DFT results

Compound; Space group; System; Functional; Atomic volume [Å3/atom]; expt.
TeO3; R-3c; -; DFT (PBEsol); 11.7; volume = 11.27 Å³/atom (diffraction)
ZrPdAl2; Cmcm; -; DFT (PBEsol); 16.8; -
LaFeGe3; I4mm; -1.5% biaxial strain in the (001) plane; DFT (PBEsol); 17.9; unstrained LaFeGe3 (I4mm): volume = 19.01 Å³/atom (295 K, diffraction)
LiCd2GaS4 (lithium cadmium gallium sulfide); I-42m, #121; -3% (001) biaxial strain; HSE03; 22.3; -
Ti-Rh compound Ti2Rh; I4/mmm, #139; uniaxial strain ε = -2% along [001]; PET-MAD-S 1.6 (machine-learned potential); 15.1; -
Zr-Cr-Ir-Au compound Zr6Cr3Ir2Au; Cmmm, #65; -; DFT (PBEsol); 17.1; -
Pt-Au compound Pt5Au; P4/mmm, #123; +2.4% (001) biaxial strain; SevenNet-0 (machine-learned potential); 16.1; -
Cd2Pb3SeTe4; R-3m, #166; -; optB88-vdW; 31.3; -
CdPb2SSe2; Imm2, #44; -; SevenNet-l3i5 (machine-learned potential); 26.8; -
Cs2NaCdF6 (cesium sodium cadmium fluoride); Fm-3m, #225; -; MS1; 18.4; -
Ca3Hg2P4; C2/m; -; r2SCAN meta-GGA; 22.2; -
CSi2SrW2; P4/mmm, #123; -; SOGGA11; 17.0; -